Experimentally, KLuS2 (R-3m) at ambient pressure has a volume of 24.61 Å³/atom (301 K, diffraction). GGA-PBEsol gives KLuS2 [No. 166] (pressure: 2 GPa) a volume of 23 Å³/atom. MACE-MPA-0 (machine-learned potential) predicts that 2H-GaSb has a volume of 30 Å³/atom. GGA-PBE predicts that Tl2Al2SO3 [R-3m] has a volume of 20 Å³/atom. MACE-MPA-0 (machine-learned potential) gives GeSi3C [No. 160] a volume of 17 Å³/atom. GFN1-xTB (tight binding) gives GeSi11 [No. 8] a volume of 22 Å³/atom. GGA-PBEsol gives NaAgCl2 [No. 164] ((0001) biaxial strain, ε = -1.5%) a volume of 21 Å³/atom. Experiment gives Cs2MnS2 (Ibam) a volume of 33.54 Å³/atom (diffraction). GGA-PBE gives Cs2MnS2 [No. 72] (remark: not the ground state) a volume of 34 Å³/atom. r²SCAN predicts that MgY6Ag [No. 187] has a volume of 29 Å³/atom. r²SCAN gives NaLaHf2O6 [Fm-3m] (at 12 GPa) a volume of 13 Å³/atom. MACE-MPA-0+D3(BJ) (machine-learned potential) predicts that ordered HfSe1.5Te0.5 [No. 11] has a volume of 26 Å³/atom. When PbHfO3 (Pbam) is measured, the volume is 13.97 Å³/atom (diffraction). DFT-LDA predicts that cubic perovskite PbHfO3 (Pm-3m starting model) has a volume of 14 Å³/atom. Experimentally, La (Fm-3m) has a volume of 37.13 Å³/atom (diffraction). r²SCAN gives fcc La a volume of 37 Å³/atom. r2SCAN+D3(BJ) gives TiSnSe4 [No. 10] ((100) biaxial strain, ε = -1%) a volume of 24 Å³/atom. PET-OMat-S+D3(BJ) (machine-learned potential) gives ordered Hf0.75Zr0.25O2 [No. 111] a volume of 11 Å³/atom. GGA-PBE gives HfMo2Si2 [I4/mmm] a volume of 16 Å³/atom. GGA-PBEsol predicts that CaTiCd4Sb4 [No. 10] (+1.2% strain applied along the [010] axis) has a volume of 26 Å³/atom.